Computed values

Experiment gives unstrained RuAs2 (Pnnm) a volume of 16.61 Å³/atom (diffraction). Calculations on marcasite-type RuAs$_{2}$ (#58) (+2.4% (001) biaxial strain) with PW91 yield an average volume per atom of 18 Å³/atom.